First-principles data

| Compound | Symmetry | System | expt. | Functional | Remark | Result |
|---|---|---|---|---|---|---|
| nickel carbonate | #167 | - | volume 8.98 Å³/atom (diffraction) | r2SCAN | - | volume per atom 8.9 Å^3/atom |
| AuIn5Se8 | F-43m | - | - | HSE06 | - | theoretical bandgap 0.00 eV |
| A-type scandium oxide | - | uniaxial [11-20] strain of +2.4% | - | rigid-ion Morse (force field) | doubtful: it relaxed to a cell whose proportions differ from the given one's by over 8% | strain energy E_s -14.87 meV/atom; stress along the uniaxial loading direction (positive for tension) -8.714 GPa |
| AsTe | #225 | - | - | PBEsol | without LO-TO splitting | highest Γ-point phonon frequency 152 cm^-1 |
| ordered FeCuIn0.5Al0.5 | #187 | P = 2.5 GPa | - | PBE | - | unit-cell edge length a 4.258 angstrom; unit-cell parameter c 5.250 angstrom; density 7.667 g/cm^3; mean NN distance 2.438 angstrom; shortest In–neighbor distance in the first coordination shell 2.458 angstrom; longest In–neighbour distance in the first coordination sphere 2.842 angstrom |
| NaMgVO4 | #63 | uniaxial [001] strain of -1% | - | PET-OMAD-S (machine-learned potential) | - | volume per atom 11.8 Å^3/atom |
| WVS2Se2 | #187 | uniaxial [1-100] strain of +2% | - | PBE+D3(BJ) | - | average lateral strain -0.379 % |
| tin disulfide | - | atomically thin sheet | - | HSEsol | - | theoretical bandgap 2.38 eV |
| Nb4CN2 | #139 | +1.5% (001) biaxial strain, out-of-plane dimension fixed | - | PET-OMAD-S (machine-learned potential) | - | strain energy E_s 10.39 meV/atom; average in-plane stress (tensile positive) 8.914 GPa |
| tricalcium tungstate | #14 | - | a = 5.54, b = 5.79 Å (powder XRD, on the paper's own axes) | PBE | - | unit-cell edge length a 5.582 angstrom; unit-cell edge length b 5.865 angstrom; unit-cell parameter c 9.809 angstrom; density 5.019 g/cm^3; mean NN distance 2.057 angstrom; β angle of the conventional unit cell 124.5 degrees |
| B2 nickel monoaluminide | #221 | uniaxial [001] strain of -2.4%, laterally clamped | - | PBE | - | mean NN distance 2.485 angstrom; shortest Ni–neighbor distance in the first coordination shell 2.485 angstrom; longest Ni–neighbour distance in the first coordination sphere 2.485 angstrom |
| Rb3Cl2Br | P-6m2 | - | - | PBE+D3 | - | conduction-band effective mass 0.42 m₀ |
| ordered Zr0.25Ti0.75Si | #6 | +1% (001) biaxial strain | - | PBE | - | electronic DOS in a window of about ±0.2 eV centered on the Fermi energy 0.317 states/eV per atom |
| WRuIr2O8 | Cmmm | - | - | PBE | - | volume per atom 11.1 Å^3/atom |
| ordered Sn0.5Si0.5O2 | #7 | +1% (001) biaxial strain | - | r2SCAN | doubtful | hole conductivity effective mass (directional harmonic mean) 4.306 m₀ |
| HfSi3O8 | #71 | - | - | PBEsol | - | density 5.982 g/cm^3; mean NN distance 1.808 angstrom; unit-cell edge length a 5.693 angstrom; unit-cell edge length b 6.037 angstrom; unit-cell parameter c 6.313 angstrom; mean distance between the hafnium site and the 6 closest atoms 2.012 angstrom |